Calculated properties

DFT-r2SCAN run on K2SnSe3 (C2/m) finished: mean atomic volume = 35 Å^3/atom
DFT-r2SCAN run on GdVO4 (I41/amd) finished: mean atomic volume = 14 Å^3/atom [experimental value: volume = 13.63 Å³/atom (diffraction)]
r2SCAN+U run on CaCo2MnO6 (Cmcm) finished: mean atomic volume = 11 Å^3/atom
DFT-PBE run on As1 Ba1 Cu1 (P63/mmc) finished: mean atomic volume = 26 Å^3/atom
r2SCAN+U run on NbReO6 (P4) finished: mean atomic volume = 14 Å^3/atom
DFT-r2SCAN run on Ti3VO8 (C222) finished: mean atomic volume = 11 Å^3/atom
DFT-r2SCAN run on Au1 Ge1 Sr1 (P-6m2), spin polarization neglected finished: mean atomic volume = 25 Å^3/atom
DFT-PBE run on Cs2 Mo1 N4 Ti1 (F-43m) finished: mean atomic volume = 21 Å^3/atom
DFT-r2SCAN run on Cu1 Eu1 Ni1 (Imma) finished: mean atomic volume = 16 Å^3/atom
DFT-HSE06 run on potassium azide (P3121) finished: mean atomic volume = 18 Å^3/atom [experimental value: KN3 (I4/mcm): volume = 16.62 Å³/atom (diffraction)]
DFT-r2SCAN run on silicon mononitride (P-3m1) finished: mean atomic volume = 13 Å^3/atom
r2SCAN+rVV10 run on tricobalt tetroxide (P2/m) finished: mean atomic volume = 9 Å^3/atom [experimental value: Co3O4 (Fd-3m): volume = 9.43 Å³/atom (301 K, diffraction)]